DFT results

* Cu₂Fe₂WS₅ [P1, #1]: r²SCAN+rVV10 magnetic moment per atom 0.00 μB/atom
* FePdSb4 [P2/m]: r²SCAN+rVV10 theoretical density 8.32 g cm⁻³, formation energy ΔE_cp relative to the most competing phases 31 meV/atom, E_coh 3.58 eV per atom, electronic DOS g(E_F) 0.19 per eV per atom
* ErH₂(BH₄) [P3̄, #147]: r²SCAN+rVV10 (remark: 4f moments left out) magnetic moment per atom 0.00 μB/atom
* Ti2VFe3Ge3 [Pnma]: r²SCAN theoretical density 7.02 g cm⁻³, formation energy ΔE_cp relative to the most competing phases 32 meV/atom, E_coh 4.81 eV per atom, electronic DOS g(E_F) 0.59 per eV per atom
* In₂IrO₅ [Pc, #7]: r²SCAN ΔE_f -1.43 eV per atom
* BaMnGe [P4/nmm]: r²SCAN atomic volume 26.9 A^3/atom [expt.: volume = 26.73 Å³/atom (diffraction)]
* Li₂Mn₉GeO₁₂ [P3m1, #156]: r²SCAN+U magnetic moment per atom 0.00 μB/atom
* NiTi₂V₂N₃ [P3̄m1, #164]: r²SCAN atomic volume 10.1 A^3/atom
* NiHf₂O₅ [P2₁/c, #14]: r²SCAN+U theoretical density 9.42 g cm⁻³, formation energy ΔE_cp relative to the most competing phases 65 meV/atom
* Ga₃AlO₆ [P2/m, #10]: r²SCAN magnetic moment per atom 0.00 μB/atom
* YZrO₂N [Pna2₁, #33]: r²SCAN magnetic moment per atom 0.00 μB/atom
* In₂Hf₂(Se₂)(P₂Se₆)Se₄ [P1̄, #2]: r²SCAN+rVV10 ΔE_f -0.65 eV per atom
* Mn2Be [I4/mcm], (312) surface: r²SCAN work function Φ 4.29 eV
* CoMo₃S₈ [P3m1, #156]: r²SCAN shear modulus G 27 GPa, Young's modulus of elasticity 65 GPa
* iron(II) titanate (FeTiO₃) [P1̄, #2]: r²SCAN+U calculated energy gap 1.99 eV
* MgScAlS₄ [Pnma, #62], without spin polarization: r²SCAN+rVV10 atomic volume 20.4 A^3/atom
* Nb₂SiO₅ [P1̄, #2]: r²SCAN largest atom-resolved magnetic moment 0.12 μB, saturation magnetisation μ_0M_s 0.00 T
* Ba₃ZrO₅ [C2/m, #12]: r²SCAN theoretical density 5.98 g cm⁻³, E_coh 6.12 eV per atom
* Mg₆Ni₄Mn₅O₂₀ [C2, #5]: r²SCAN+U theoretical density 4.51 g cm⁻³, formation energy ΔE_cp relative to the most competing phases 15 meV/atom
* CuGeC [P3, #143]: r²SCAN theoretical density 5.56 g cm⁻³, formation energy ΔE_cp relative to the most competing phases 67 meV/atom, E_coh 5.06 eV per atom, electronic DOS g(E_F) 0.12 per eV per atom
* Co₈Ge [I4/mmm, #139]: r²SCAN magnetic moment per atom 1.58 μB/atom
* SrAl3Ge2 [R-3m]: r²SCAN atomic volume 22.6 A^3/atom
* Mg₅Zn₂NiTe₈ [Imm2, #44]: r²SCAN ΔE_f -0.76 eV per atom
* RuIrSe₄ [Pnma, #62]: r²SCAN+rVV10 magnetic moment per atom 0.00 μB/atom
* half-Heusler TiPtGe: HSE calculated min. direct gap 2.55 eV, calculated E_g (with SOC) 1.52 eV
* Cs₃SmSb₂ [P4̄3m, #215]: HSE (remark: 4f levels left out) calculated energy gap 0.51 eV
* Ba2CuO2(BO3) [P2/m]: r²SCAN ΔE_f -2.38 eV per atom
* rock salt silver iodide, type: zinc blende: the RPA on a second structure type (on r²SCAN's orbitals) RPA total energy of the zinc blende (B3) polymorph relative to this phase -36 meV/atom, abs(E_RPA − E_RPA(zinc blende)) 36 meV/atom
* CoIrBe₂ [Fm3̄m, #225], without spin polarization: r²SCAN shear modulus G 122 GPa, Young's modulus of elasticity 312 GPa
* LaBiOSeS [P4/nmm, #129], (0 0 1)-oriented surface: r²SCAN surface energy γ 0.14 J m⁻²
* Zn₆FeGaO₉ [P6₃/mmc, #194]: r²SCAN+U shear modulus G 45 GPa, Young's modulus of elasticity 124 GPa
* Be₂SiON₂ [P6₃mc, #186]: r²SCAN ΔE_f -1.76 eV per atom